Computed values

r²SCAN run on antiperovskite Sc3InN (Pm-3m) finished: mean atomic volume = 18 Å^3/atom; vs experiment: volume = 17.60 Å³/atom (diffraction)
LDA run on BaAuSb (P63/mmc) finished: mean atomic volume = 29 Å^3/atom; vs experiment: volume = 30.26 Å³/atom (293 K, diffraction)
GGA-PBEsol run on ZrSiC2 (R3m) finished: conduction-band effective mass = 0.47 m0
GGA-PBEsol run on HfTi3C4 (Pm-3m) finished: K0 = 259 GPa
LDA run on In3P2As (I-4m2) finished: heat of formation = -0.2 eV atom⁻¹
GGA-PBEsol run on RbBi2 (Fd-3m), on the lattice of KBi2 (remark: doubtful) finished: average DOS within approximately ±0.2 eV of the Fermi level = 0.298 states/eV per atom
GGA-PBEsol run on BiIn2 (Fm-3m) finished: minimum optical phonon frequency ω_min at the Γ point (imaginary modes negative) = 75.71 cm⁻¹
HSE06+D3(BJ) run on β-Si3N4, P63 starting geometry finished: calculated minimum direct band gap = 6.004 eV, relative energy vs. the P63/m polymorph = 0.00 meV atom⁻¹; vs experiment: Si3N4 (cubic spinel, Fd-3m): band gap = 4.8 eV (powder, soft X-ray absorption and emission spectroscopy)
optB88-vdW run on WTaGe2Si2 (P4/mmm) finished: mean atomic volume = 15 Å^3/atom
WC run on Ti2AlC MAX phase, biaxially strained by +1.5% in the (0001) plane finished: average DOS within approximately ±0.2 eV of the Fermi level = 0.336 states/eV per atom
PBE+D3(BJ) run on BaAlGeH (P3m1) (remark: without LO-TO splitting) finished: highest phonon wavenumber at q = 0 (without LO–TO splitting) = 1271 cm⁻¹; vs experiment: highest zone-centre phonon = 1250 cm⁻¹ (powder, infrared and inelastic neutron scattering)
PET-OMAD-S (machine-learned potential) run on Na4HCl3 (Pm-3m) (remark: doubtful: the cell and its end members may not have kept one structure) finished: energy relative to the composition-weighted average of NaCl and NaH in their Fm-3m forms = 38.05 meV atom⁻¹
GGA-PBEsol run on 2H-SiC (P6_3mc), biaxially strained by -2.25% in the (10-10) plane (remark: without LO-TO splitting) finished: highest phonon wavenumber at q = 0 (without LO–TO splitting) = 873 cm⁻¹; vs experiment: unstrained SiC (3-layer polytype, F-43m): highest zone-centre phonon = 795 cm⁻¹ (Raman)
PBE+D3(BJ) run on zinc-blende BP finished: mean atomic volume = 11 Å^3/atom; vs experiment: volume = 11.77 Å³/atom (diffraction)
PBE0@PBE run on MgZn2S3 (I-4m2), using the CdZn2S3 cell parameters finished: calculated minimum direct band gap = 4.228 eV
GW (G₀W₀@LDA) run on tetragonal ZrO2, uniaxial [110] strain of +1% finished: calculated band-gap energy = 5.6 eV; vs experiment: unstrained ZrO2 (tetragonal, P42/nmc): band gap = 5.8 eV